Computed values

BeO in F4̄3m ((111)-plane biaxial strain: +1.6%, cell clamped out of plane) was studied in PBE0@PBE, where its calculated direct gap Eg,dir equals 9.534 eV. In experiments on unstrained BeO (wurtzite, P63mc), the band gap is 10.6 eV.

Within LDA, Al2PAs in P-4m2 (+1.8% shear strain between [100] and [001]) is found to have a calculated direct gap Eg,dir of 1.340 eV.

PbHfO₃ in P4mm (under uniaxial strain of -1.6% in the [001] direction) was studied in rSCAN, where its calculated direct gap Eg,dir equals 2.959 eV. When unstrained PbHfO3 (perovskite, Pbam) is measured, the band gap is 3.4 eV (optical measurement).

SrTaSbO₆ in F4̄3m was studied in HSE06@PBE, where its calculated direct gap Eg,dir equals 4.931 eV.

Within r2SCAN, InGaZnO₄ in R3m is found to have a calculated direct gap Eg,dir of 1.582 eV. As measured, InGaZnO4 (R-3m) has a band gap of 3.27 eV (powder, optical gap).

ZrS₂ in P4₂/nmc was studied in HSE06@PBE, where its calculated direct gap Eg,dir equals 1.979 eV.

Within HSE06@PBE, W₂MoS₃Se₃ in Cm is found to have a calculated direct gap Eg,dir of 2.135 eV.

Sb2Te3 in R-3m (at 4 GPa) was studied in PBE0, where its calculated direct gap Eg,dir equals 0.306 eV.